Simulation summary

RPA, on RPBE's structures run on AlZn2Ti2 (Cmmm), (111) slab finished: RPA adsorption energy of CO = -1.62 eV
r2SCAN run on Al5Ag3Ba (Cmcm) finished: atomic volume = 20.9 Å³ per atom
r2SCAN+D4 run on Nb3Se2 (I4/mmm) finished: atomic volume = 19.8 Å³ per atom
r2SCAN+rVV10 run on Co2Te3O8 (C2/c) finished: bulk modulus = 60 GPa [experimental value: bulk modulus = 40 GPa (powder, synchrotron X-ray diffraction in neon)]
r2SCAN run on Bi2Se3O10 (C2/c), (110) slab finished: molecular H2 adsorption energy (DFT, r2SCAN) = -0.06 eV
r2SCAN run on Na3BiNi2O6 (C2/m) finished: site magnetic moment (max.) = 1.65 Bohr magnetons, spontaneous magnetization = 0.00 T, energy gain of the FM state over the most stable alternative spin configuration = -2 meV per magnetic atom [experimental value: ordered moment = 2.16 μB (for Ni, 2 K, saturation magnetisation per Ni above 8.3 T)]
r2SCAN run on Mg6Li7 (R-3m) finished: ΔEf = -0.05 eV atom⁻¹
r2SCAN run on Cu8Ba8O19 (P1) (remark: the magnetic order is undecided) finished: site magnetic moment (max.) = 0.50 Bohr magnetons, spontaneous magnetization = 0.04 T, magnitude of the spin polarization at the Fermi level = 71 %, energy gain of the FM state over the most stable alternative spin configuration = -2 meV per magnetic atom
r2SCAN run on ZrAsSe (Immm) finished: calculated density = 6.57 g cm⁻³, E_hull (compound itself excluded from the hull) = -10 meV per atom, cohesive energy Ec = 4.97 eV atom⁻¹, electronic density of states at the Fermi level N(EF) = 0.13 per eV per atom
HSE06+D3 run on Bi4Te3Se3 (R3m) finished: atomic volume = 29.7 Å³ per atom
r2SCAN run on Zr7Hf8AgO32 (P1) finished: calculated density = 8.25 g cm⁻³, E_hull (compound itself excluded from the hull) = 58 meV per atom, cohesive energy Ec = 7.33 eV atom⁻¹
RPBE run on A15 V3Si (Pm-3n), (210) surface (remark: on (210), next to V) finished: ΔE‡(N2* dissociation, RPBE) = 0.41 eV, DFT-RPBE energy of side-by-side N2 dissociation products = -4.20 eV
r2SCAN run on Ga8Zn3Mg3 (Immm), (013) slab (remark: perhaps lowered by a distortion) finished: γ_surf = 0.69 J/m^2
RPBE run on Ti4NH3 (R-3m), (0001) slab finished: non-dissociative N2 adsorption energy with the RPBE functional = -3.42 eV
r2SCAN run on La2Sn2O7 (P21/c), (120) surface (remark: perhaps lowered by a distortion) finished: γ_surf = 0.82 J/m^2
G0W0@r2SCAN run on Ta4Ti3Sr2O18 (P2_1/c), start: r²SCAN finished: smallest direct quasiparticle gap from G0W0 on top of r2SCAN = 5.10 eV, difference between the direct and fundamental band gaps (G0W0 from r2SCAN) = 0.10 eV